First-principles data

HfTaSnSe6 [P3m1] was studied in OFR2, where its average DOS within approximately ±0.2 eV of the Fermi level equals 0.284 states/eV per atom. Within LDA, manganous chloride (MnCl2) [P4/nbm] is found to have a largest local magnetic moment (spin contribution) of 4.745 μ_B. Within HISS, LaRuIrAsP [C222] is found to have a mean atomic volume of 18.3 Å^3/atom. C5H8NO3PS [P21/c] was studied in rVV10 (remark: without LO-TO splitting), where its highest-frequency Γ mode without LO–TO splitting equals 3131 1/cm. C2H2N6O4 [P21/c] (4.5 GPa) was studied in DD-RSH-CAM, where its computed band gap E_g equals 6.68 eV. Experiment gives C10H2CuF12O4 (P-1) at ambient pressure a volume of 12.02 Å³/atom (100 K, diffraction). C10H2CuF12O4 [P-1] (at 1 GPa) was studied in r2SCAN+D3(BJ)-ATM, where its mean atomic volume equals 10.8 Å^3/atom. Within rigid-ion Morse (force field), ordered Sr0.5Ca0.5Ti2O5 [P1] ((100) biaxial strain, ε = -1%) is found to have a strain energy E_s of 1.954 meV atom⁻¹ and an average in-plane stress (σ_xx + σ_yy)/2 (tensile > 0) of -2.402 GPa. Within r2SCAN, Cu2InSn [Pmmn] (initially P21/m) is found to have a mean atomic volume of 18.5 Å^3/atom. Within r2SCAN, NbFeIrNi [Pmmm] (parallel spin configuration) is found to have a mean atomic volume of 13.4 Å^3/atom. HgAl2Po4 [I-4] ((001) biaxial strain, ε = +1%) was studied in PBEsol, where its computed minimum direct energy gap equals 0.215 eV. Within WC, CoRuCuAl2 [P4mm] is found to have an average DOS within approximately ±0.2 eV of the Fermi level of 0.714 states/eV per atom. Within r2SCAN, La3RuGa [Fmmm] is found to have a mean atomic volume of 26.4 Å^3/atom. ordered Ta0.5Nb0.5VO3 [R3] was studied in v2-sregTM, where its net spin moment equals 0.40 μB per atom. Within HSE06, ordered PbGe0.75Sn0.25 [Cmm2] (+3% equibiaxial strain in (100), other strain components zero) is found to have a computed band gap E_g of 0.00 eV. IrCo2 [P-3m1] ((0001) biaxial strain, ε = +0.8%) was studied in PBEsol, where its lattice strain perpendicular to the (0001) planes equals -0.399 %. Within r2SCAN, WAg2Ni2 [C2/m] ((001) biaxial strain, ε = -1%) is found to have a mean atomic volume of 14.2 Å^3/atom.